Simulation summary

According to PBE+D3(BJ), MoSeTe in #187 (remark: doubtful) has a relative permittivity ε_r (electronic contribution, averaged over directions) of 17.11 and an orientationally averaged refractive index in the long-wavelength limit of 4.136.
At the DFT-PBE level, Ba2ZrTiO6 in #225 shows a relative permittivity ε_r (electronic contribution, averaged over directions) of 5.655, an orientationally averaged refractive index in the long-wavelength limit of 2.378 and a birefringence n_∥ − n_⊥ relative to the optic axis of 0.000.
According to DFT-PBEsol, CaCdZnSe3 in #156 (remark: doubtful) has a relative permittivity ε_r (electronic contribution, averaged over directions) of 6.476 and an orientationally averaged refractive index in the long-wavelength limit of 2.545.
At the DFT (LDA) level, alpha-cristobalite-like carbon dioxide in #92 (-3.6% equibiaxial strain in (001)) shows a relative permittivity ε_r (electronic contribution, averaged over directions) of 3.342, an orientationally averaged refractive index in the long-wavelength limit of 1.828 and a birefringence n_∥ − n_⊥ relative to the optic axis of 0.047. As measured, unstrained CO2 (cubic) has a refractive index of 1.4 (at 589 nm, solid CO2).
According to PW91, h-scandium mononitride (remark: doubtful) has a relative permittivity ε_r (electronic contribution, averaged over directions) of 8.175 and an orientationally averaged refractive index in the long-wavelength limit of 2.859. As measured, ScN (Fm-3m) has an electronic permittivity of 8.3 (film, spectroscopic ellipsometry) and a refractive index of 2.46.
According to DFT-PBE, aluminum arsenide (AlAs) (at 2 gigapascals) has a relative permittivity ε_r (electronic contribution, averaged over directions) of 9.354. In experiments on AlAs (F-43m) at ambient pressure, the electronic permittivity is 8.16.
According to DFT-PBEsol, GeSiAs2O in Cc (remark: doubtful) has a relative permittivity ε_r (electronic contribution, averaged over directions) of 11.06 and an orientationally averaged refractive index in the long-wavelength limit of 3.325.
According to DFT (LDA), InScAl2N4 in #156 has a relative permittivity ε_r (electronic contribution, averaged over directions) of 5.900.
According to DFT-PBE, wurtzite beryllia in #186 (uniaxially strained by -3% along [0001]) has a relative permittivity ε_r (electronic contribution, averaged over directions) of 3.090. When unstrained BeO (P63mc) is measured, the electronic permittivity is 3 (optical dielectric constant).
At the DFT-PBEsol level, MgZn5O6 in #146 (remark: doubtful) shows a relative permittivity ε_r (electronic contribution, averaged over directions) of 4.668 and an orientationally averaged refractive index in the long-wavelength limit of 2.160.
According to DFT (LDA), tausonite (STO) (uniaxially strained by +1.2% along [111]) has a relative permittivity ε_r (electronic contribution, averaged over directions) of 6.404. In the lab, unstrained SrTiO3 (cubic perovskite, Pm-3m) shows an electronic permittivity of 5.1 (single crystal, ellipsometry).
According to DFT-PBEsol, InGa2P3 in #119 (uniaxially strained by -3.6% along [100]) (remark: doubtful) has a relative permittivity ε_r (electronic contribution, averaged over directions) of 10.85 and an orientationally averaged refractive index in the long-wavelength limit of 3.293.